Calculated properties

InNi₂Si₂ (I4/mmm); HISS; calculated band gap: 0.00 eV
ordered AgCl₀.₇₅Br₀.₂₅ (Pm3̄m); HSE06; calculated band gap: 2.09 eV
ScInSe2 (P63/mmc), on the lattice of ScInS2; TASK; calculated band gap: 0.23 eV
AlIn₅ (C2/m), lattice fixed to that of In₅Sn; HSE06; calculated band gap: 0.00 eV
tetragonal rutile stannic oxide, [001], [110] shear strain component = +2.4%; HSE06; calculated band gap: 2.92 eV; vs experimental value: unstrained SnO2 (rutile, P42/mnm): band gap 3.7 eV (0 K)
Ca3GaO (Pm-3m), +1.6% biaxial strain in the (001) plane; WC; calculated band gap: 0.00 eV
Cu₂InS₄Si (I4̄2m); r2SCAN; calculated band gap: 0.00 eV
CHf₂N₂V₂ (Imm2); HSE06; calculated band gap: 0.00 eV
rhombohedral La₂MnNiO₆; HISS; calculated band gap: 3.60 eV; vs experimental value: La2MnNiO6 (phase not stated): band gap 1.08 eV (direct)
GaNiTa (F4̄3m); PBEsol; calculated band gap: 0.29 eV
AlZn₃ (R3̄m); HSE12s; calculated band gap: 0.00 eV
Cu2AuZn3 (P4/mmm); PBEsol; calculated band gap: 0.00 eV
C40 CrSi2 (P6222), -3% biaxial strain in the (0001) plane, other dimensions held; HSE06; calculated band gap: 1.43 eV; vs experimental value: unstrained CrSi2 (hexagonal C40, P6222): band gap 0.4 eV (quoted from earlier experiments)
ordered InAs₀.₈Sb₀.₂ (I4̄), [001], [110] shear strain component = +3.6%; r2SCAN+SOC; calculated band gap: 0.00 eV
ordered Si₀.₅Ge₀.₅O₂ (Pnc2); DD-RSH-CAM; calculated band gap: 7.34 eV
Cu₂S₂Se₂TiZn (Fmm2); PBEsol; calculated band gap: 0.38 eV